First-principles data

## GaB₄N₂P₃ [R3m, no. 160]
r²SCAN+rVV10 results
volume per atom: 10.8 Å³/atom

## Ti₃VCN [Amm2, no. 38]
DFT-HSE06 results
calculated electronic band gap: 0.00 eV

## V2NbIr3 [P4/mmm]
DFT-HSE06 results
remark: without LO-TO splitting
maximum zone-center phonon frequency (no LO-TO splitting): 315 1/cm

## Ni₂Te [Cmcm, no. 63], in the Ni₂Se lattice
r²SCAN+rVV10 results
mean nearest-neighbour (NN) spacing: 2.422 Å
⟨d⟩ from the Te site to its 4 NNs: 2.439 Å

## ScTa2Ga4 [I4/mmm], +1.5% biaxial strain in the (001) plane
LDA+SOC results
volume per atom: 16.7 Å³/atom

## K₂TaBr₆ [Fm3̄m, no. 225], under uniaxial strain of -1.2% in the [110] direction
DFT-r2SCAN results
electronic DOS in a window of about ±0.2 eV centered on the Fermi energy: 0.956 states/eV per atom
ΔE vs. the undeformed cell: 0.291 meV per atom
uniaxial stress σ (positive in tension): -0.273 GPa

## CoTeBr [P2₁/m, no. 11], in the CoTeI lattice
B3LYP results
calculated electronic band gap: 1.88 eV

## InPO₄ [P6₂22, no. 180]
MACE-MPA-0 (machine-learned potential) results
volume per atom: 18.7 Å³/atom
measured: InPO4 (Cmcm): volume 11.75 Å³/atom (diffraction)

## Ti₅Nb₄Ir [P4/mmm, no. 123]
WC results
electronic DOS in a window of about ±0.2 eV centered on the Fermi energy: 1.490 states/eV per atom

## Fe₂ZnSi [P4/mmm, no. 123], under uniaxial strain of +4.5% in the [001] direction
PET-OMat-S (machine-learned potential) results
volume per atom: 11.6 Å³/atom

## MgHg₅SeTe₅ [P3m1, no. 156], under uniaxial strain of -2.25% in the [11̄00] direction, other dimensions fixed
DFT-PBEsol results
calculated electronic band gap: 0.00 eV

## Al2SeS [R3m]
PET-OMat-S+D3(BJ) (machine-learned potential) results
c44: 9.11 GPa
isotropic Poisson ratio (VRH): 0.247

## Ca₂Ni₂O₅ [P4/mmm, no. 123]
SG4 results
calculated electronic band gap: 0.00 eV

## Ga₄BPAs₄ [Imm2, no. 44]
GW (G0W0@r²SCAN) results
calculated electronic band gap: 0.88 eV

## SrMgSn2Se4 [P2/m]
DFT-HSE06 results
calculated electronic band gap: 0.84 eV

## Ni₉ZnSn₂ [P4/mmm, no. 123]
DFT-PBEsol results
B_0: 193 GPa